Calculated properties

Calculations on SrMo5O8 in P21/c with DFT-r2SCAN yield a shear elastic modulus of 96 GPa and a modulus of elasticity of 245 GPa.

With DFT-r2SCAN, we obtain for SnHf3 in I4/mmm, no. 139 a volume of 21.7 A^3/atom.

With DFT-r2SCAN, we obtain for high-temperature cubic potassium chlorate(VII) a formation enthalpy of -0.66 eV/atom. In the lab, KClO4 (Pnma) shows a formation enthalpy of -430.2 kJ/mol (298 K).

With DFT-r2SCAN, we obtain for MgAg3Al in P21/c a volume of 17.0 A^3/atom.

With r2SCANh, we obtain for stoiberite (V2Cu5O10) a formation enthalpy of -1.53 eV/atom.

Calculations on BeCd4Te5 in I-4, no. 82 with r2SCAN+rVV10 yield a volume of 31.7 A^3/atom.

With DFT-HSE06, we obtain for yttrium(III) oxide in R-3c, no. 167 a calculated minimum direct band gap of 6.16 eV and a calculated E_g (with SOC) of 6.05 eV. When Y2O3 (Ia-3) is measured, the band gap is 5.6 eV (approximate). When Y2O3 (cubic, Ia-3) is measured, the band gap is 5.6 eV.

With DFT-r2SCAN, we obtain for Cu2Bi3Sb3O14 in R-3m, no. 166 a C*_ab of 3, a color coordinate L* of 49.7, a red–green coordinate a* of 0.00, a colour coordinate b* of -3, a lowest plasma energy ħω_p over all polarisations of 0.34 eV and a second-largest principal plasma energy ħω_p as a fraction of the largest of 0.70.

Calculations on BiPt2La4 in Cmcm, no. 63 with r2SCAN+rVV10 yield a ρλ of 33.7 10⁻¹⁶ Ω m², a best-axis ρλ product of 27.3 10⁻¹⁶ Ω m², a ρλ figure of merit along the least favorable axis of 44.2 10⁻¹⁶ Ω m² and a spin polarization P of the electric current (P < 0 for minority spin) of 0.00 %.

Calculations on NbTaCu6Te8 in P-4m2, no. 115 with r2SCAN with the gap of HSE06, with independent particles yield a max. principal optical refractive index extrapolated to zero photon energy of 3.04 and a Wemple–DiDomenico oscillator energy of 3.9 eV.

Calculations on the (20-3) surface plane of Tl3NaTe2 in C2/m, no. 12 with r2SCAN+rVV10 (remark: perhaps lowered by a distortion) yield a surface formation energy of 0.23 J/m2.

Calculations on indium(II) oxide in I4/mmm, no. 139 with r2SCAN+rVV10 yield a bulk modulus of 99 GPa.

Calculations on V2Al4O9 in P-3c1, no. 165 with r2SCAN+U yield a formation enthalpy of -3.08 eV/atom.

Calculations on Ca3La2Ge3O12 in Ia-3d with DD-r2SCANH with spin-orbit coupling yield a calculated band gap of 6.13 eV.

With B3LYP, we obtain for Zn3MgO4 in Cm, no. 8 a calculated minimum direct band gap of 3.35 eV, a ρ of 4.85 g cm⁻³ and an energy above the convex hull of competing phases of 4 meV atom⁻¹. In the lab, Mg0.25Zn0.75O (alloy, wurtzite, P63mc) shows a band gap of 3.8 eV (film, 300 K, optical absorption).

Calculations on the (311) surface plane of AlNiTa in Amm2, no. 38 with DFT-r2SCAN yield a surface formation energy of 2.53 J/m2.